MoReS4 in Pm, sheet, 3 layers | LDA | N(E) within ~0.2 eV of EF 0.469 states/eV per atom
Al2GaP3(100) slab in I-4m2, 7.7 Å film | PBE | electron affinity 4.26 eV
HfO2(100) slab in P42/nmc, 3.6 Å film | PBE (remark: doubtful: it includes the strain energy of another functional's geometry) | surface energy per unit area 0.87 J m⁻²
HgK2O2(100) slab in I4/mmm, 7.8 Å film | PBEsol | surface energy per unit area 0.40 J m⁻²
CuAu-ordered AlAs2In in P-4m2, neutral As-site vacancy (V_As), 32-atom cell | SCAN (remark: doubtful) | total magnetic moment per cell 0.474 Bohr magnetons | maximum site-projected spin moment 0.025 Bohr magnetons
dhcp Au | LDA | cell volume per atom 16.6 A^3/atom [expt.: Au (Fm-3m): volume 16.96 Å³/atom (diffraction)]
ZnWO4, (001) film, about 7 Å thick, with S for the outermost O | HSE06 | calculated minimum vertical band gap 2.785 eV
scheelite-type MoO4Sr in I41/a, neutral Sr-site vacancy (V_Sr), 24-atom cell, from the pure elements | r²SCAN (remark: doubtful: it includes the strain energy of another functional's geometry) | E_f 12.01 eV